| Formula | Space group | Case | Method | Result | experimental value |
|---|---|---|---|---|---|
| pyrochlore O$_{7}$Sn$_{2}$Ta$_{2}$ | - | - | vdW-DF-cx | ΔE$_{f}$ -2.31 eV per atom | - |
| CHf$_{2}$Sn MAX phase | P6$_{3}$/mmc, No. 194 | - | OFR2 | compression modulus 151 GPa | bulk modulus = 169 GPa (MAX phase) |
| cubic Cl$_{3}$CsSn | Pm$\bar{3}$m, No. 221 | on the r2SCAN+rVV10 structure | QSGW | calculated band-gap energy 2.50 eV | band gap = 2.83 eV (cubic perovskite, powder, 300 K, UV-visible diffuse reflectance) |
| CsCl-type CoTi | - | - | r2SCAN | isotropic shear modulus 89.8 GPa; E$_{iso}$ 227 GPa; isotropic transverse contraction ratio 0.264; C$_{11}$ 277 GPa; C$_{12}$ 102 GPa; C$_{13}$ 102 GPa | shear modulus = 54 GPa, Young's modulus = 143 GPa, C11 = 203 GPa (rectangular parallelepiped resonance), C12 = 129 GPa (rectangular parallelepiped resonance) |